Crystal & Symmetry & Case & experiment & Theory & Remark & net magnetization [μB per atom] \\
\hline
rhombohedral BiFeO$_{3}$ & R3c, rhombohedral & - & BiFeO3 (perovskite): saturation moment per atom = 0.01 μB (in a saturating field, 5 K, weak ferromagnetism of canted antiferromagnet, epitaxial film, SQUID magnetometry) & vdW-DF-C09 & - & 0.00 \\
monoclinic LiAgFeTe$_{2}$ & C2/m, monoclinic & at 3 GPa & - & PBEsol & not the ground state & 0.62 \\
monoclinic LiMnS$_{2}$ & C2/m, monoclinic & - & - & LDA & not the ground state & 0.00 \\
rhombohedral BiMnNi$_{2}$O$_{6}$ & R3, rhombohedral & - & - & PBE+U & - & 0.20 \\
KNa3NiO3 & Cc & - & - & PBE+U & - & 0.25 \\
tetragonal Fe$_{5}$B$_{2}$Si & I4/mcm, tetragonal & ε = +1.5% along [001], all other strain components zero & Fe5B2Si (I4/mcm): net moment = 1.13 μB/atom (at 5 K, from the magnetisation in 5 T, on a polycrystal) & PBE & - & 1.13 \\
rhombohedral SnBiVTe$_{4}$ & R3m, rhombohedral & - & - & rev-vdW-DF2 & - & 0.30 \\
tetragonal KLaRu$_{2}$O$_{6}$ & I-42m, tetragonal & -1.5% equibiaxial strain in (001) & - & PBEsol & - & 0.30 \\
cubic Ni$_{2}$PdSn & Fm-3m, cubic & using the Ni$_{2}$CuSn cell parameters & - & PBE & - & 0.00 \\
tetragonal Rb$_{3}$K$_{2}$Mn$_{3}$O$_{6}$ & I-42d, tetragonal & - & - & PBE+U & - & 1.00 \\
hexagonal Mn$_{2}$AsCl & P-6m2, hexagonal & - & - & PBE+rVV10L & - & 0.00 \\
monoclinic SrCr$_{2}$F$_{8}$ & C2/m, monoclinic & - & - & r2SCAN & - & 0.00 \\